Simulation summary

Within DFT (r2SCAN), TbScO3 (Pnma) is found to have a formation energy of -3.87 eV per atom.

Within r²SCAN0, La4Ti3O12 (R-3) is found to have a formation energy of -3.73 eV per atom.

Y3Au3Sb4 (I-43d) was studied in DFT (r2SCAN), where its formation energy equals -0.93 eV per atom.

CeIr3B2 (P6/mmm) was studied in DFT (r2SCAN), where its formation energy equals -0.75 eV per atom.

Within DFT (r2SCAN), CaZnTi2O6 (R3) is found to have a formation energy of -3.02 eV per atom.

Within r²SCAN+rVV10, Hg7Cd24WTe32 (P222) is found to have a formation energy of -0.36 eV per atom.

Ca2GaSbO6 (P21/c) was studied in DFT (r2SCAN), where its formation energy equals -2.49 eV per atom.

TiMn2 (P63/mmc) was studied in DFT (r2SCAN), where its formation energy equals -0.13 eV per atom. When TiMn2 (P63/mmc) is measured, the formation enthalpy is -86.75 kJ/mol (298 K, drop calorimetry).

BiFeO (P2/c) was studied in r²SCAN+rVV10, where its formation energy equals -0.74 eV per atom.

La17Sc6RuO36 (P1) was studied in DFT (r2SCAN), where its formation energy equals -3.56 eV per atom.

Li24RhNb7O32 (Cm) was studied in DFT (r2SCAN), where its formation energy equals -2.49 eV per atom.

Bi3SbTe6 (R-3m) was studied in HSE06+D3, where its formation energy equals -0.22 eV per atom.

Ga3AlP4 (P-43m) was studied in r²SCANh, where its formation energy equals -0.60 eV per atom.

D022-TiGa3 (spin-restricted) was studied in DFT (r2SCAN), where its formation energy equals -0.40 eV per atom.

Sr2Ga3Al (P-6m2) was studied in DFT (r2SCAN), where its formation energy equals -0.53 eV per atom.

Pb2CdO2Br2 (C2/m) was studied in r²SCAN+rVV10, where its formation energy equals -1.27 eV per atom.

Dy3Hg4Cd (P4/mmm) was studied in r²SCAN+rVV10, where its formation energy equals -0.50 eV per atom.

Within r²SCANh, Ca2TiWO6 (P21/c) is found to have a formation energy of -3.01 eV per atom.

Within r²SCAN+rVV10, Sc10Sn3Sb3 (P-62m) is found to have a formation energy of -0.89 eV per atom.

Y4Pt3Si (P21/m) was studied in DFT (r2SCAN), where its formation energy equals -1.22 eV per atom.

Within HSE06+D3, ZnC2S2O6F6 (R-3) is found to have a formation energy of -1.54 eV per atom.

Within r²SCAN+rVV10, CdGaAsS (R3m) is found to have a formation energy of -0.60 eV per atom.

In26AlP27 (F-43m) was studied in r²SCAN+rVV10, where its formation energy equals -0.36 eV per atom.

Within DFT (r2SCAN), orthorhombic Ti3Sn is found to have a formation energy of -0.34 eV per atom.